Simulation summary

(100) CaCu9Cd2 surface (space group P4/mbm), 12.4 Å thick layer; HSE06; calculated bandgap energy 0.0 eV
CoSbS (cobalt sulfoantimonide) (space group P2_1/c); PBEsol+DMFT; calculated bandgap energy 0.0 eV; vs lab value: CoSbS (Pbca): optical gap = 0.62 eV (roughly, below 200 K, by extrapolating the optical absorption edge, on a single crystal)
Y6RhZn5 (space group Cmmm); HISS; calculated bandgap energy 0.0 eV
Lu2PbCl2 (space group R-3m); HSE03; calculated bandgap energy 0.0 eV
(11-20) ScInN2 surface (space group P3m1), 3.6 Å thick layer; HSE06; calculated bandgap energy 2.4 eV
Na2AgCl3 (space group Immm); HSE06; calculated bandgap energy 4.0 eV
Ba2As, (100)-oriented slab, thickness ≈ 10 Å; HISS+SOC; calculated bandgap energy 0.0 eV
WZ aluminium arsenide; r2SCAN; calculated bandgap energy 2.1 eV; vs lab value: AlAs (cubic, F-43m): band gap = 2.16 eV (indirect)
BeZnS2, (010)-oriented slab, ~12 Å thick ({10-10} of the parent hexagonal lattice); r2SCAN; calculated bandgap energy 3.6 eV
SrGe2I6 (space group C2/m); r²SCAN+rVV10; calculated bandgap energy 2.5 eV
MnIrCoSi (space group Imm2); HSE06; calculated bandgap energy 0.0 eV
(100) SrPtZn surface (space group P4/nmm), 10.8 Å thick layer; HSE06; calculated bandgap energy 0.0 eV
Sc2GeSe (space group R-3m); r2SCAN; calculated bandgap energy 0.0 eV
TaPd2 (space group Fmmm); LDA; calculated bandgap energy 0.0 eV
(100) Zr2TiSi2 surface (space group P4/mbm), 6.8 Å thick layer; HISS; calculated bandgap energy 0.0 eV
Ba2SrCaO4 (space group P4/mmm); HSE12; calculated bandgap energy 4.0 eV